Calculated properties

HSE06 run on TiNbSe2Te2 in P3m1, no. 156 finished: density of states within about 0.2 eV of the Fermi energy = 0.462 states/eV per atom
MACE-MPA-0 (machine-learned potential) run on Mg2Y2Rh4SnSi3 in C2/m, no. 12 finished: ΔE_f = -0.8 eV per atom
LAK run on La2Pt3ZnSn4 in P-4m2, no. 115 (remark: doubtful: it includes the strain energy of another functional's geometry) finished: ΔE_f = -0.8 eV per atom
HSE06 run on HfCuF6 in P-3, no. 147 finished: maximum spin magnetic moment on a single atom = 0.877 μ_B
LDA run on PuGa3 in Pm-3m, no. 221 (remark: doubtful: the result may have an error that comes from the set-up or the analysis) finished: maximum spin magnetic moment on a single atom = 4.736 μ_B
v2-sregTM run on Mg2Hf2Mn in I4/mmm (remark: doubtful) finished: density of states within about 0.2 eV of the Fermi energy = 0.624 states/eV per atom
LDA run on TaPd in P4/nmm, no. 129, -1% uniaxial strain parallel to [100] finished: atomic volume = 16 Å³/atom
MACE-MPA-0 (machine-learned potential) run on SrCu3Ge4O12 in Im-3, no. 204 finished: polycrystalline longitudinal elastic wave velocity v_l = 7.130 km s⁻¹, S-wave velocity of the polycrystalline material = 4.091 km s⁻¹, Debye temperature Θ_D from the average sound velocity = 626.8 K
PBEsol run on Fe5PtPd3Ni in P4mm, -1% biaxial strain in the (100) plane finished: atomic volume = 13 Å³/atom
PET-OMAD-S (machine-learned potential) run on Sb4SSe5 in C2/m, no. 12 finished: arithmetic mean of the Voigt and Reuss shear moduli = 17.22 GPa, Hill Young's modulus E_H = 43.74 GPa, Poisson's ratio (Hill) = 0.270, polycrystalline longitudinal elastic wave velocity v_l = 3.129 km s⁻¹, S-wave velocity of the polycrystalline material = 1.755 km s⁻¹, Debye temperature Θ_D from the average sound velocity = 193.5 K
PBEsol run on Mn3Si4 in I4/mmm, spins alternating (100) planes finished: total magnetic moment per atom = 0.0 μB/atom
r²SCAN+rVV10 run on α-BeO, -2.4% uniaxial strain parallel to [1-100] finished: atomic volume = 7 Å³/atom [experiment: unstrained BeO (P63mc): volume = 6.90 Å³/atom (diffraction)]
PBEsol run on Y6O6TeS2 in P-31m finished: theoretical electronic band gap = 1.9 eV
r2SCAN run on TaNb2Co2Al7 in Cm finished: theoretical electronic band gap = 0.0 eV
HSE06 run on θ-Al2Cu in I4/mcm, no. 140, -0.75% uniaxial strain parallel to [100] finished: atomic volume = 15 Å³/atom [experiment: unstrained Al2Cu (I4/mcm): volume = 14.96 Å³/atom (diffraction)]
LDA run on UPb in I41/amd, no. 141 finished: density of states within about 0.2 eV of the Fermi energy = 2.417 states/eV per atom, average Fermi velocity = 1.506 10⁵ m/s, spin polarization near E_F = 61.81 %, maximum spin magnetic moment on a single atom = 2.203 μ_B
r2SCAN run on MoAl in Pmma, no. 51 finished: atomic volume = 15 Å³/atom
MACE-MPA-0 (machine-learned potential) run on HfV2N3 in P21/m, no. 11, at the lattice parameters of HfTi2N3 finished: arithmetic mean of the Voigt and Reuss shear moduli = 61.47 GPa, Hill Young's modulus E_H = 162.4 GPa, Poisson's ratio (Hill) = 0.321, polycrystalline longitudinal elastic wave velocity v_l = 5.201 km s⁻¹, S-wave velocity of the polycrystalline material = 2.670 km s⁻¹, Debye temperature Θ_D from the average sound velocity = 408.6 K
SevenNet-l3i5 (machine-learned potential) run on Ag5SbO4S in P4/nmm, no. 129 finished: lowest zone-center optical phonon frequency (negative if imaginary) = 31.53 cm⁻¹
HSE06 run on HgZnSe2 in Pmc21, no. 26 finished: theoretical smallest direct gap = 0.934 eV, harmonic mean of the directional hole effective masses = 0.209 m_e
MACE-MPA-0 (machine-learned potential) run on ZnGa3 in P4/mmm, no. 123, +1% uniaxial strain parallel to [110] (remark: doubtful: it relaxed to a cell whose proportions differ from the given one's by over 8%) finished: atomic volume = 18 Å³/atom
HSE06 run on NbVO5 in P4/nmm, no. 129 finished: atomic volume = 13 Å³/atom
PBEsol run on AgCuIn2Se2Te2 in C2 finished: ΔE_f = -0.3 eV per atom
PET-OMAD-S (machine-learned potential) run on TaRhAl5 in P4/mmm, no. 123 finished: arithmetic mean of the Voigt and Reuss shear moduli = 64.16 GPa, Hill Young's modulus E_H = 164.9 GPa, c11 = 209.0 GPa, c12 = 77.67 GPa, c13 = 86.83 GPa, c33 = 232.4 GPa
r2SCAN run on HfZrFe4 in P-3m1, no. 164 finished: incompressibility = 141 GPa
PET-MAD-S 1.6 (machine-learned potential) run on PbMoO4 in I41/amd, no. 141 finished: arithmetic mean of the Voigt and Reuss shear moduli = 16.61 GPa, Hill Young's modulus E_H = 46.10 GPa, c11 = 110.0 GPa, c12 = 35.01 GPa, c13 = 47.04 GPa, c33 = 145.7 GPa [experiment: PbMoO4 (I41/a): Young's modulus = 66 GPa; PbMoO4 (wulfenite, I41/a): shear modulus = 24.5 GPa (single crystal, 298 K, isotropic average)]
rVV10 run on LaGdH2I4 in C2/m, no. 12 finished: mean bond length between the Gd site and its 3 nearest neighbours = 2.344 Å
PET-OMat-S (machine-learned potential) run on beta-W-type Nb3In, +0.75% uniaxial strain parallel to [110] finished: ΔE vs. the undeformed cell = -0.137 meV atom⁻¹, σ (uniaxial, tension positive) = -0.255 GPa
PBEsol run on Cr4Mn2CAs in P-3m1, no. 164 finished: atomic volume = 11 Å³/atom
vdW-DF2 run on Sr4AuAg3 in Pmm2, no. 25 finished: ΔE_f = -0.6 eV per atom
r²SCAN+D3(BJ) run on ZrSn3S5Te3 in P3m1, at 1 GPa finished: a = 3.782 Å, c lattice constant = 24.65 Å, crystallographic density D_x = 5.386 g cm⁻³, mean nearest-neighbour distance = 2.667 Å, minimum first-shell coordination distance d_min of Zr = 2.546 Å, d_max from Zr to its first coordination shell = 2.546 Å
r²SCAN+SOC run on Sn2GeSe6, sheet finished: CBM depth below vacuum = 5.5 eV